With r2SCAN, we obtain for W2AgPt in Pmm2 (remark: without LO-TO splitting) a highest-frequency Γ mode without LO–TO splitting of 207 cm⁻¹.
With PET-OMAD-S (machine-learned potential), we obtain for InAl3P4 in R3m (remark: without LO-TO splitting) a highest-frequency Γ mode without LO–TO splitting of 451 cm⁻¹.
Calculations on Mg2ZnTe3 in I-4m2 with PBEsol (remark: without LO-TO splitting) yield a highest-frequency Γ mode without LO–TO splitting of 293 cm⁻¹.
With PBEsol, we obtain for MgAl2O4 spinel in Fd-3m (-1.5% biaxial strain in the (001) plane) (remark: without LO-TO splitting) a highest-frequency Γ mode without LO–TO splitting of 757 cm⁻¹. Experiment gives unstrained MgAl2O4 (cubic spinel, Fd-3m) a highest zone-centre phonon of 768 cm⁻¹ (single crystal, confocal Raman).
With PBEsol, we obtain for CuBr in P6_3mc (remark: without LO-TO splitting) a highest-frequency Γ mode without LO–TO splitting of 183 cm⁻¹. In the lab, CuBr (F-43m) shows a highest zone-centre phonon of 138 cm⁻¹ (single crystal, 80 K, Raman).
With rSCAN, we obtain for Al2AsSb in P-4m2 ((001) biaxial strain, ε = -1%) (remark: without LO-TO splitting) a highest-frequency Γ mode without LO–TO splitting of 371 cm⁻¹.
Calculations on D022 NbAl3 with PBEsol (remark: without LO-TO splitting) yield a highest-frequency Γ mode without LO–TO splitting of 360 cm⁻¹.
Calculations on diamond (C) ((001) biaxial strain, ε = +0.8%) with PBEsol (remark: without LO-TO splitting) yield a highest-frequency Γ mode without LO–TO splitting of 1293 cm⁻¹. Measurements on unstrained C (diamond, Fd-3m) find a highest zone-centre phonon of 1332 cm⁻¹ (single crystal, Raman).
Calculations on rhombohedral Al4C3 in R-3m (-2.4% biaxial strain in the (0001) plane, other dimensions held) with PET-OMat-S (machine-learned potential) (remark: without LO-TO splitting) yield a highest-frequency Γ mode without LO–TO splitting of 837 cm⁻¹. Experimentally, unstrained Al4C3 (R-3m) has a highest zone-centre phonon of 864.4 cm⁻¹ (powder, Raman).
Calculations on ZnO in F-43m with PBEsol (remark: without LO-TO splitting) yield a highest-frequency Γ mode without LO–TO splitting of 384 cm⁻¹. In the lab, ZnO (P63mc) shows a highest zone-centre phonon of 551.7 cm⁻¹ (single crystal, 10 K, inelastic neutron scattering).
With EAM (force field), we obtain for γ-TiAl in P4/mmm (P = 10 GPa) (remark: without LO-TO splitting) a highest-frequency Γ mode without LO–TO splitting of 345 cm⁻¹.
Calculations on InAlAsSb in P3m1 with PBEsol (remark: without LO-TO splitting) yield a highest-frequency Γ mode without LO–TO splitting of 341 cm⁻¹.